First-principles data

SrBaO2 [R-3m]; PBEsol; atomic volume: 26 Å³ per atom
MoSeTe [P-6m2], -3% biaxial strain in the (0001) plane; LDA; lowest zone-centre optic mode frequency (negative when imaginary): 31.29 cm⁻¹
MoFeBa2Se6 [I4/m]; AM05 (remark: doubtful: it includes the strain energy of another functional's geometry); enthalpy of formation: -0.9 eV per atom
FeRuBi2O6 [R3], under uniaxial strain of -0.8% in the [0001] direction; PBEsol; average DOS within approximately ±0.2 eV of the Fermi level: 0.693 states/eV per atom; spin polarisation in the vicinity of the Fermi level: 13.38 %; largest single-site spin moment (m_max): 3.592 μB
IrRu6 [P-3m1], 1.5 GPa; PW91; atomic volume: 14 Å³ per atom
BiBa3Na3P2 [P-6], shear strain of +1.8% between the [0001] and [11-20] directions; HSE06@PBE; calculated electronic band gap: 1.1 eV
antifluorite Be2C, under uniaxial strain of -2.25% in the [111] direction; r2SCAN; hole conductivity effective mass (directional harmonic mean): 0.296 m_e; E_strain: 5.385 meV/atom; axial stress under uniaxial loading (tensile positive): -11.73 GPa
Cd2SeTe [P3m1]; LDA; second-order elastic constant C44: 12.46 GPa; isotropic Poisson ratio (VRH): 0.363; polycrystalline longitudinal elastic wave velocity v_l: 3.433 km/s; S-wave velocity of the polycrystalline material: 1.592 km/s; elastic Debye temperature θ_D: 170.9 K
Mg2SrCO [P3m1], biaxially strained by -2.4% in the (10-10) plane; PBE+D3; atomic volume: 15 Å³ per atom
FePbLiF6 [P-31c]; PBE+U; atomic volume: 14 Å³ per atom
MgZn2 [C2/c]; LDA (remark: doubtful: it includes the strain energy of another functional's geometry); relative energy E_rel (reference: P63/mmc structure): 121.4 meV/atom
CuAg3Co2 [P2/m]; PBE; average DOS within approximately ±0.2 eV of the Fermi level: 0.879 states/eV per atom; spin polarisation in the vicinity of the Fermi level: -65.99 %; largest single-site spin moment (m_max): 1.756 μB
Mg2PCl [P-6m2]; PBE+D4 (remark: doubtful); hole conductivity effective mass (directional harmonic mean): 0.585 m_e
cubic TiBaO3, under uniaxial strain of -1.2% in the [111] direction; PET-OMAD-S (machine-learned potential); atomic volume: 12 Å³ per atom [measured: unstrained TiBaO3 (Pm-3m): volume 12.87 Å³/atom (diffraction)]
Pt2SSe3 [Pm]; PBE+D3(BJ); atomic volume: 19 Å³ per atom
TiO2 [Fm-3m], lattice fixed to that of HfO2; PBE+rVV10L; electron band mass: 0.91 m_e [measured: unstrained TiO2 (anatase, I41/amd): electron mass 1 m_e (single crystal)]
SnFe2PbO6 [R3]; mBJ; net spin moment: 0.0 μB/atom
alpha-GeTe [R3m], +2% biaxial strain in the (0001) plane; PBEsol; unit-cell parameter a: 4.239 angstrom; c lattice constant: 10.24 angstrom; density ρ: 6.261 g/cm³; mean nearest-neighbour distance: 2.861 angstrom; minimum first-shell distance around Te: 2.861 angstrom; largest Te–ligand distance in the first coordination shell: 3.117 angstrom [measured: unstrained GeTe (R3m): a = 4.173, c = 10.691 Å (300 K, diffraction); unstrained GeTe (rhombohedral, R3m): density 6.19 g/cm³]
VBiBr6, nanosheet, uniaxial strain of +1% parallel to the shortest primitive vector; SevenNet-l3i5 (machine-learned potential); E_strain: 0.166 meV/atom; σ_2D (uniaxial, tensile positive): 0.100 N/m
NbLuO4 [P-4m2], 10 GPa; HSE06@PBE; calculated electronic band gap: 3.9 eV
NbLi6AsO8 [P2]; RPBE; electron band mass: 1.50 m_e
GaIn2AlO6 [R3]; LDA; calculated direct band gap: 2.530 eV
Ti2PSn [P6_3/mmc], lattice fixed to that of Ti2BSn; rSCAN; calculated electronic band gap: 0.0 eV
GaCr3O [Pm-3m]; PBE; enthalpy of formation: -0.3 eV per atom
Mo2W3 [C2/m], biaxially strained by +1.6% in the (001) plane; r2SCAN; largest W–ligand distance in the first coordination shell: 2.781 angstrom; strain perpendicular to the (001) plane: -1.204 %
Mo2ZrO8, nanosheet, uniaxial strain of +3.2% in the sheet plane, transverse to the shortest primitive vector, no Poisson relaxation; PBEsol; mean nearest-neighbour distance: 1.785 angstrom; distance between the outermost atomic planes: 6.800 angstrom; minimum first-shell distance around Mo: 1.684 angstrom; largest Mo–ligand distance in the first coordination shell: 1.805 angstrom
willemite-II Si3N4, (110) in-plane biaxial strain of -4.5%, no out-of-plane cell relaxation; PBEsol; calculated direct band gap: 3.930 eV [measured: unstrained Si3N4 (γ, spinel, Fd-3m): band gap 5.05 eV (direct)]
CdZnTe2 [P-4m2]; r2SCAN; atomic volume: 32 Å³ per atom
GaAlPAs [R3m]; MS2; enthalpy of formation: -0.5 eV per atom
KBi2 [Fd-3m]; r2SCAN (remark: doubtful: it includes the strain energy of another functional's geometry); enthalpy of formation: -0.3 eV per atom
Pd5AuSn2 [Amm2]; PBEsol; largest Au–ligand distance in the first coordination shell: 2.938 angstrom
Rb2TeI6 [Fm-3m]; r2SCAN; atomic volume: 45 Å³ per atom